{"formula": "HfFe6Ge6", "sg": "P6/mmm", "xc": "PBE", "net magnetic moment μ [Bohr magnetons per atom]": 0.84}
{"formula": "CrAgSeTe", "sg": "R3m", "xc": "PBEsol", "net magnetic moment μ [Bohr magnetons per atom]": 0.75}
{"formula": "ordered VSe1.5Te0.5", "case": "2D sheet, +2.4% biaxial strain in its plane", "xc": "PBEsol", "net magnetic moment μ [Bohr magnetons per atom]": 0.33}
{"formula": "L12 Fe3Pt", "sg": "Pm-3m", "xc": "LDA", "net magnetic moment μ [Bohr magnetons per atom]": 2.07, "experiment": "Fe0.75Pt0.25 (alloy, Fm-3m): saturation moment per atom 2.02 μB (experiment)"}
{"formula": "AgCuCrF6", "sg": "P42nm", "xc": "PBE+U", "net magnetic moment μ [Bohr magnetons per atom]": 0.22}
{"formula": "CoMo3", "sg": "Pm-3n", "xc": "LDA", "net magnetic moment μ [Bohr magnetons per atom]": 0.19}
{"formula": "MnS", "sg": "Cmc21", "case": "+1% uniaxial strain along [001], other dimensions held", "xc": "vdW-DF-cx", "net magnetic moment μ [Bohr magnetons per atom]": 0.00}
{"formula": "MnFePtCo", "sg": "Pmmm", "case": "+1% biaxial strain in the (100) plane", "xc": "rSCAN", "remark": "doubtful: it relaxed to a cell whose proportions differ from the given one's by over 8%", "net magnetic moment μ [Bohr magnetons per atom]": 0.00}
{"formula": "FeCaO2", "sg": "Cmmm", "xc": "PBE", "remark": "not the ground state", "net magnetic moment μ [Bohr magnetons per atom]": 0.00}
{"formula": "CrAsS4", "case": "2D sheet, +2.25% biaxial strain in its plane", "xc": "PBEsol", "remark": "not the ground state; doubtful: the k-mesh, or the interpolation on it, may be too coarse", "net magnetic moment μ [Bohr magnetons per atom]": 0.48}
{"formula": "Co2Y2O3S3", "sg": "P-4m2", "xc": "PBEsol", "net magnetic moment μ [Bohr magnetons per atom]": 0.13}
{"formula": "Fe7MnB4", "sg": "Cmm2", "xc": "revTPSS", "net magnetic moment μ [Bohr magnetons per atom]": 1.22}
{"formula": "MnTlCs2H6", "sg": "Fm-3m", "xc": "revPBE", "net magnetic moment μ [Bohr magnetons per atom]": 0.39}
{"formula": "manganese silicon nitride (MnSiN2)", "sg": "Pna21", "case": "+0.5% biaxial strain in the (010) plane", "xc": "PBEsol", "net magnetic moment μ [Bohr magnetons per atom]": 0.00}
{"formula": "PbMnRbF7", "sg": "Cmcm", "xc": "PBE+U", "net magnetic moment μ [Bohr magnetons per atom]": 0.00}
{"formula": "Al5Ag2Co", "sg": "P-3m1", "case": "+1.6% uniaxial strain along [0001]", "xc": "vdW-DF-cx", "net magnetic moment μ [Bohr magnetons per atom]": 0.07}